Calculated properties

Formula & Space group & System & Method & Remark & Result & measured \\
\hline
Ca1 Co2 Ge1 Si1 & Fmm2 & - & SCAN+rVV10 & - & electronic density of states near the Fermi level (within about 0.4 eV) 0.418 states/eV per atom & - \\
KLiCu2Br4 & I222 & +0.5% uniaxial strain along [010] & DFT (PBEsol) & - & V/N 26.9 A^3/atom & - \\
BaSrMg4 & Imm2 & - & DFT-LDA & doubtful: it includes the strain energy of another functional's geometry & ΔHf -0.03 eV atom⁻¹ & - \\
B2 TiCo & Pm-3m & +2% biaxial strain in the (110) plane & MEAM (force field) & without LO-TO splitting & highest-frequency Γ mode without LO–TO splitting 314 1/cm & - \\
K1 Na1 O6 Ta2 & Fm-3m & - & HSE06 hybrid DFT & - & cell parameter a 7.930 Å; ρ 6.926 g/cm³; average nearest-neighbor distance 2.147 Å & - \\
C1 Hf1 N1 Nb1 & P-6m2 & - & HSE06 hybrid DFT & doubtful: it includes the strain energy of another functional's geometry & ΔHf -1.13 eV atom⁻¹ & - \\
CrB-type NiB & - & ε_[010] = -3%, uniaxial & r2SCAN meta-GGA & - & maximum first-shell B–neighbour separation r_max 1.773 Å; average lateral strain 1.015 % & - \\
double perovskite Ba2MgWO6 & Fm-3m & - & PET-OMat-S (machine-learned potential) & - & V/N 13.9 A^3/atom & volume = 13.35 Å³/atom (diffraction) \\
Cd3Al3SbAs2Se3 & Cm & - & AM05 & - & effective mass of electrons 0.09 m_0 & - \\
F6 Fe1 Hf1 & R-3m & - & r2SCAN meta-GGA & doubtful: the run may have ended in a false, metastable or unconverged electronic or spin state; without LO-TO splitting & highest-frequency Γ mode without LO–TO splitting 677 1/cm & - \\
Fe3 Hf2 Ru3 Si3 Ti1 & Imm2 & - & HSE06 hybrid DFT & - & theoretical energy band gap 1.59 eV & - \\
InGa5AlSb7 & R3m & - & DFT (PBEsol) & without LO-TO splitting & highest-frequency Γ mode without LO–TO splitting 316 1/cm & - \\
In1 Mg4 Zn2 & R-3m & at the lattice parameters of Mg4Au2In & DFT-LDA & - & electronic density of states near the Fermi level (within about 0.2 eV) 0.369 states/eV per atom & - \\
Al3 Cu1 Ni2 & P2/m & - & r2SCAN meta-GGA & - & V/N 12.1 A^3/atom & - \\
Ag2 Al1 Ga1 Te6 Zn2 & P1 & 6 GPa & HSE06 hybrid DFT & - & V/N 27.3 A^3/atom & - \\
O1 Sr2 Te1 & P4/nmm & at the lattice parameters of Ba2OTe & DFT (PBEsol) & - & theoretical smallest direct gap 2.035 eV & - \\
ScCuS2 & R-3m & - & DFT (PBEsol) & - & V/N 21.1 A^3/atom & ScCuS2 (P3m1): volume = 18.40 Å³/atom (diffraction) \\
Fe2NiB2 & P2/m & - & r2SCAN+rVV10 & - & electronic density of states near the Fermi level (within about 0.4 eV) 0.682 states/eV per atom; near-EF spin polarization -41.54 %; maximum site-projected spin moment 2.349 μ_B & - \\
Cd1 S2 Se1 Zn2 & C222 & - & PET-MAD-S 1.6 (machine-learned potential) & - & V/N 20.2 A^3/atom & - \\
As2 Ba1 O11 Ta2 & R-3m & - & DFT (PBEsol) & - & c33 96.93 GPa; c44 45.40 GPa; Voigt-Reuss-Hill Poisson ratio ν_VRH 0.253; longitudinal acoustic velocity (polycrystalline average) 5.093 km/s; speed of sound (shear waves, polycrystal) 2.929 km/s; elastic Debye temperature θD 388.7 K & - \\
Au1 K1 Te1 & F-43m & - & DFT (PBEsol) & - & ΔHf -0.35 eV atom⁻¹ & - \\
Hf1 Ir7 & Fm-3m & - & HSE06 hybrid DFT & doubtful: it includes the strain energy of another functional's geometry & ΔHf -0.42 eV atom⁻¹ & - \\
La1 Zr3 & Cmmm & - & DFT (PBEsol) & - & V/N 24.1 A^3/atom & - \\
Ge1 La1 & Pnma & at the lattice parameters of ZrGe & WC & - & electronic density of states near the Fermi level (within about 0.2 eV) 0.760 states/eV per atom & - \\
W2SnS3Se3 & Cm & -1.6% biaxial strain in the (001) plane & r2SCAN+rVV10 & - & theoretical smallest direct gap 0.710 eV & - \\
NbPt2Zn3 & P4/mmm & - & HSE06 hybrid DFT & - & ΔHf -0.48 eV atom⁻¹ & - \\
La5LuBi2O6 & Cm & - & MACE-MPA-0 (machine-learned potential) & - & speed of sound (shear waves, polycrystal) 1.834 km/s; elastic Debye temperature θD 217.1 K & - \\
Au1 In2 & I4/mcm & - & PBEsol+SOC & - & electronic density of states near the Fermi level (within about 0.2 eV) 0.366 states/eV per atom & - \\
Hg2 Se1 Te2 Zn1 & Imm2 & - & PET-OMAD-S (machine-learned potential) & without LO-TO splitting & highest-frequency Γ mode without LO–TO splitting 179 1/cm & - \\
chalcopyrite AgAlSe2 & - & ε_[100] = -1%, uniaxial & r2SCAN meta-GGA & - & length of lattice vector c 10.98 Å; ρ 4.947 g/cm³; average nearest-neighbor distance 2.462 Å; shortest bond length from Ag to its first coordination sphere 2.659 Å; maximum first-shell Ag–neighbour separation r_max 2.661 Å; average lateral strain 0.413 % & unstrained AgAlSe2 (chalcopyrite, I-42d): a = 5.968, c = 10.77 Å (298 K), density = 5.07 g/cm³ (X-ray) \\
Ca2 In1 Pd2 & Immm & - & r2SCAN+rVV10 & - & electronic density of states near the Fermi level (within about 0.2 eV) 0.544 states/eV per atom & - \\
Al6 Ni1 Pt1 Rh4 & I4/mmm & - & optB88-vdW & - & electronic density of states near the Fermi level (within about 0.4 eV) 0.414 states/eV per atom; Rh2NiAl3–Rh2PtAl3 mixing energy (P4/mmm endmembers as reference) -1.983 meV/atom & - \\